Calculated properties

Compound; Space group; Case; Functional; Result; observed
cubic Laves phase GdAl2; -; -; HSEsol; spin moment of Gd 7.25 μB; -
chalcopyrite AgGaSe2; I-42d; -; PBE0; bulk modulus 56 GPa; bulk modulus 59.8 GPa (chalcopyrite)
calcite-type gallium orthoborate; -; on the r2SCAN structure; CAM-B3LYP; theoretical least direct gap 9.62 eV; -
half-Heusler DyNiSb; -; -; revPBE+D3; lattice constant a 6.238 Å; a = 6.298 Å (MgAgAs type (half-Heusler))
3R-ZrCl2; R3m; -; r²SCAN0; "lattice constant a 3.385 Å; lattice constant c 20.267 Å"; a = 3.38 Å (3-layer polytype)
MnV2O4; Fd-3m; -; vdW-DF-cx; formation energy -2.13 eV/atom; -
cubic silver orthomolybdate; -; -; BLYP; electronic permittivity 4.79; -
BaZnOS (barium zinc oxysulfide); Cmcm; on the r2SCAN structure; DD-RSH-CAM with spin-orbit coupling; theoretical least direct gap 4.54 eV; -
ZnO (zinc monoxide); -; on the r2SCAN structure; r²SCANh; theoretical band gap 2.14 eV; band gap 3.37 eV (powder, 10 K, photoluminescence)
CsCuS6; P-1; -; BEEF-vdW; formation energy -0.35 eV/atom; -
BiCuOSe (bismuth copper selenium oxide); P4/nmm; -; PBE0; bulk modulus 88 GPa; bulk modulus 83 GPa (powder, synchrotron XRD in diamond anvil cell)
triclinic cupric tungstate; -; -; r²SCAN0; theoretical band gap 4.90 eV; band gap 2.25 eV